Calculated properties

TiMoS4 (space group Pm)
functional: LDA
atomic volume: 16.9 Å^3/atom

GaInO3 (space group Cm)
functional: PBE
atomic volume: 12.7 Å^3/atom
lab value: GaInO3 (P63/mmc): volume 11.42 Å³/atom (diffraction)